r²SCAN gives MnFe2PtCo2 in P4mm, tetragonal (remark: doubtful: it relaxed to a cell whose proportions differ from the given one's by over 8%) an atomic volume of 13 Å³/atom.
r²SCAN predicts that VRu5ZrN7 in R3m (remark: doubtful) has a lattice parameter c of 50.27 angstrom.
PBEsol+DMFT predicts that W2CrSe4Te2 in P3m1, trigonal (-0.75% equibiaxial strain in (0001)) has a largest local d moment surviving at long times in the paramagnet of 0.219 μ_B and a maximum equal-time d-shell moment of 2.120 μ_B.
GGA-PBEsol predicts that EuZnGa2 in Cmcm has a magnetization M of 1.7 Bohr magnetons per atom.
GGA-PBEsol gives TaCoNi2 in Amm2, orthorhombic (-1.5% equibiaxial strain in (001)) an electronic DOS in a window of about ±0.2 eV centered on the Fermi energy of 0.385 states/eV per atom, an elastic strain energy of 7.997 meV atom⁻¹ and an average in-plane stress (tensile positive) of -7.384 GPa.
r²SCAN predicts that La4BiSe2S in Fmmm has a mass per unit volume of 6.627 g/cm3, an average distance from each atom to its closest neighbor of 3.052 angstrom, an a of 8.774 angstrom, a unit cell dimension b of 12.44 angstrom, a lattice parameter c of 17.53 angstrom and a mean Bi-site bond distance (CN = 6) of 3.169 angstrom.
LDA predicts that cubic K2TeCl6 in Fm-3m has a computed bandgap of 2.1 eV.
r2SCAN+rVV10 gives PbSnO2 in Pmmn, orthorhombic a median of the energy distribution of optical transitions of 1.900 eV.
LDA gives Sc6MoO12 in R-3, rhombohedral a computed lowest direct bandgap of 2.700 eV.
SCAN predicts that Sn2ZrPbO6 in P4mm, tetragonal (at p = 5 GPa) has an average electron effective mass of 0.34 m0.
r²SCAN gives H4MnAs3NS6 in R3 a magnetization M of 0.3 Bohr magnetons per atom.
MS1 predicts that FeTe3 in P21/m, monoclinic has an electronic DOS in a window of about ±0.2 eV centered on the Fermi energy of 0.478 states/eV per atom.
r2SCAN+D3(BJ) predicts that SbSe in Imm2 (-3% biaxial strain in the (010) plane) has an a of 3.807 angstrom, a unit cell dimension b of 14.42 angstrom, a lattice parameter c of 4.020 angstrom, a mass per unit volume of 6.042 g/cm3, an average distance from each atom to its closest neighbor of 2.664 angstrom and a smallest first-neighbour distance of antimony of 2.664 angstrom.
SevenNet-0 (machine-learned potential) predicts that Co3Cu2Ni in C2/m, monoclinic has a Hill-averaged shear modulus G_H of 55.49 GPa, an E_VRH of 151.1 GPa, a Poisson's ratio (Voigt–Reuss–Hill average) of 0.361, a polycrystalline P-wave velocity of 5.360 km s⁻¹, a transverse elastic wave velocity in the polycrystal of 2.497 km s⁻¹ and a Debye temperature Θ_D from the average sound velocity of 373.3 K.
GGA-PBEsol predicts that Zn2Sb2O7 in C2/m, monoclinic (ε_[001] = -1.2%, uniaxial) has an atomic volume of 14 Å³/atom.
PET-MAD-S 1.6 (machine-learned potential) predicts that SrPbSn2O6 in I-42m, tetragonal has an atomic volume of 13 Å³/atom.
GGA-PBEsol predicts that PtNiAg2Al6 in Amm2, orthorhombic has a formation energy of -0.3 eV/atom.
r²SCAN gives Ba2IrO4 in I4/mmm (+1% biaxial strain in the (001) plane) an a of 4.063 angstrom, a lattice parameter c of 13.27 angstrom, a mass per unit volume of 8.048 g/cm3, an average distance from each atom to its closest neighbor of 2.217 angstrom, a smallest first-neighbour distance of oxygen of 2.031 angstrom and a longest O bond length in the first coordination shell of 2.063 angstrom. In the lab, unstrained Ba2IrO4 (K2NiF4-type layered perovskite, tetragonal, I4/mmm) shows a = 4.03, c = 13.333 Å.
GGA-PBEsol predicts that GdSc2ZnN in P4/mmm, tetragonal (at p = 5 GPa) has a magnetization M of 1.5 Bohr magnetons per atom.
TM gives Na2MnTeO6 in R3 (spins alternating (10-10) planes) (remark: doubtful: it includes the strain energy of another functional's geometry) an energy relative to the FM-initialized state of 1.84 meV per Mn atom.
GGA-PBEsol gives FeCo2Ni2 in R3m (+0.75% biaxial strain in the (0001) plane) an a of 2.468 angstrom, a lattice parameter c of 30.27 angstrom, a mass per unit volume of 9.079 g/cm3, an average distance from each atom to its closest neighbor of 2.460 angstrom, a smallest first-neighbour distance of iron of 2.468 angstrom and a longest Fe bond length in the first coordination shell of 2.499 angstrom.
r²SCAN predicts that ordered Ge0.5625Si0.4375 in P3m1, trigonal has an a of 3.926 angstrom, a lattice parameter c of 25.78 angstrom, a mass per unit volume of 4.103 g/cm3 and an average distance from each atom to its closest neighbor of 2.394 angstrom.
GGA-PBEsol predicts that RhSn2 in Fm-3m, cubic has an atomic volume of 21 Å³/atom. When RhSn2 (I4/mcm) is measured, the volume is 19.37 Å³/atom (diffraction).
SevenNet-0 (machine-learned potential) predicts that Zr3C in P6322 has an atomic volume of 19 Å³/atom.